DFT results

Task: estimate the LAK result for CaPbHfTiO<sub>6</sub> in #6 (pressure: 12 GPa) (remark: doubtful: the cells may differ in a second way, such as a distortion that only some of them made, so their differences needn't come from the stated change).
Answer: electron effective mass m* 0.81 m0

Q: What does AM05 give for an ultrathin sheet of BiScSeTe<sub>2</sub> (+1.2% uniaxial strain along the shortest lattice vector)?
A: The ionization potential is 5.4 eV.

Q: What does GGA-PBEsol give for MgTe in #225?
A: The calculated VBM–CBM gap is 0.4 eV.
When MgTe (zincblende, F-43m) is measured, the band gap is 3.4 eV (direct, low temperature).

Q: What does MACE-MPA-0+D3(BJ) (machine-learned potential) give for TiPBr in #156 ((0001) in-plane biaxial strain of -1%)?
A: The strain energy is 1.209 meV atom⁻¹ and the mean in-plane stress σ<sub>∥</sub> (positive = tensile) is -0.877 GPa.

Task: estimate the PET-OMAD-S (machine-learned potential) result for Ga<sub>2</sub>AlP<sub>3</sub> in #44.
Answer: total energy with respect to the Cm configuration with 39% unlike-atom pairs 0.966 meV atom⁻¹

Q: What does GGA-PBE give for Rb<sub>4</sub>MnBi<sub>2</sub> in #20?
A: The lattice parameter a is 6.833 angstrom, the cell length b is 10.93 angstrom and the cell length c is 18.15 angstrom.

Task: estimate the GFN1-xTB (tight binding) result for GeSi<sub>3</sub>C<sub>3</sub>Sn in #156.
Answer: volume 14 Å³/atom

Q: What does PET-MAD-S 1.6+D3(BJ) (machine-learned potential) give for YSc2AlN4 in R3m (remark: without LO-TO splitting)?
A: The highest-frequency Γ mode without LO–TO splitting is 712 cm-1.

Q: What does AM05 give for Heusler TiFe<sub>2</sub>Sn in #225?
A: The density of electronic states g(E) within roughly 0.2 eV on either side of the Fermi level is 0.279 states/eV per atom and the Fermi-surface average of v<sub>F</sub> is 1.549 10⁵ m/s.

Task: estimate the GGA-PBEsol result for HfMoC<sub>2</sub> in #166.
Answer: density of electronic states g(E) within roughly 0.2 eV on either side of the Fermi level 0.315 states/eV per atom and Fermi-surface average of v<sub>F</sub> 5.115 10⁵ m/s

Q: What does PBE+U give for Cs<sub>3</sub>MgCo<sub>2</sub>F<sub>9</sub> in #194?
A: The volume is 16 Å³/atom.

Q: What does DFT-LDA give for TaPt2Te6 in C2/m (at 4.5 GPa)?
A: The density of electronic states g(E) within roughly 0.2 eV on either side of the Fermi level is 0.500 states/eV per atom.

Task: estimate the PBE+D3(BJ) result for romarchite (SnO) (initial structure: P4/nmm).
Answer: bulk modulus 41 GPa
In experiments on it, the bulk modulus is 35 GPa (powder, energy-dispersive X-ray diffraction under pressure).

Q: What does revTPSS give for NiCu<sub>2</sub>Al in #10?
A: The density of electronic states g(E) within roughly 0.2 eV on either side of the Fermi level is 0.439 states/eV per atom and the Fermi-surface average of v<sub>F</sub> is 5.469 10⁵ m/s.

Task: estimate the GGA-PBE result for Li<sub>6</sub>S<sub>2</sub>HCl in #5 (remark: doubtful).
Answer: hole effective mass m<sub>h</sub>* harmonically averaged over directions 1.756 m0

Task: estimate the r2SCAN+rVV10 result for Sn<sub>4</sub>Ge<sub>3</sub> in #12.
Answer: density of electronic states g(E) within roughly 0.2 eV on either side of the Fermi level 0.443 states/eV per atom

Q: What does GGA-PBE give for ordered In<sub>0.5</sub>Al<sub>0.5</sub>Sb in #115 (-2.25% (001) biaxial strain, out-of-plane dimension fixed)?
A: The strain energy is 10.58 meV atom⁻¹ and the mean in-plane stress σ<sub>∥</sub> (positive = tensile) is -2.411 GPa.

Q: What does SCAN give for Cu<sub>2</sub>AuGa in #225?
A: The density of electronic states g(E) within roughly 0.2 eV on either side of the Fermi level is 0.258 states/eV per atom and the Fermi-surface average of v<sub>F</sub> is 12.43 10⁵ m/s.

Task: estimate the GGA-PBEsol result for Ga<sub>6</sub>SbBi<sub>5</sub> in #25 (uniaxial strain ε = +0.8% along [100]).
Answer: density of electronic states g(E) within roughly 0.4 eV on either side of the Fermi level 0.099 states/eV per atom, strain energy 0.380 meV atom⁻¹ and σ<sub>uniaxial</sub> (tensile > 0) 0.457 GPa

Q: What does SevenNet-0 (machine-learned potential) give for LiRuN in #186 ((0001) in-plane biaxial strain of +1.6%)?
A: The strain energy is 2.022 meV atom⁻¹ and the mean in-plane stress σ<sub>∥</sub> (positive = tensile) is 1.653 GPa.

Q: What does GGA-PBEsol give for PbZnS<sub>2</sub> in #115?
A: The electron effective mass m* is 0.34 m0.

Q: What does GGA-PBEsol give for MoN in P63/mmc?
A: The Fermi-level density of states is 0.363 states/eV per atom.

Q: What does PBE+D4 give for β-cristobalite SiO2 in I-42d (-0.5% biaxial strain in the (001) plane)?
A: The calculated VBM–CBM gap is 6.0 eV.
Experiment gives unstrained SiO2 (phase not stated) a band gap of 9.0 eV (300 K).

Q: What does RPBE give for Ge1 Mg1 O6 Sn1 Zn1 in No. 146?
A: The hole effective mass m<sub>h</sub>* harmonically averaged over directions is 2.540 m0.

Q: What does PBEsol+U give for MgHgZnTe<sub>3</sub> in #44?
A: The hole effective mass m<sub>h</sub>* harmonically averaged over directions is 0.178 m0.

Q: What does GGA-PBEsol give for TiVW2N2 in C2221 (remark: doubtful: it includes the strain energy of another functional's geometry)?
A: The relative energy vs. Imm2 ordering is -3.267 meV atom⁻¹.

Task: estimate the r²SCAN result for NbO2 in C2/m.
Answer: volume 14 Å³/atom
When NbO2 (I41/a) is measured, the volume is 11.71 Å³/atom (diffraction).

Q: What does GGA-PBEsol give for Pb3Si5 in Amm2?
A: The bulk modulus is 52 GPa.

Task: estimate the GGA-PBEsol result for Hg2ZnTe3 in C2.
Answer: shortest Hg–neighbor distance in the first coordination shell 2.730 angstrom and d<sub>max</sub> from Hg to its first coordination shell 2.737 angstrom

Task: estimate the GGA-PBEsol result for Pt<sub>3</sub>Ni<sub>3</sub>GeSi<sub>2</sub> in #119.
Answer: calculated VBM–CBM gap 0.0 eV

Task: estimate the GGA-PBEsol result for CoAl in Cm.
Answer: magnetic moment 0.2 μ_B/atom

Q: What does GGA-PBE give for Cr<sub>5</sub>B<sub>3</sub> in #140 (-3.6% strain along the [001] axis, no transverse cell relaxation)?
A: The density of electronic states g(E) within roughly 0.4 eV on either side of the Fermi level is 0.744 states/eV per atom, the strain energy is 20.74 meV atom⁻¹ and the σ<sub>uniaxial</sub> (tensile > 0) is -20.92 GPa.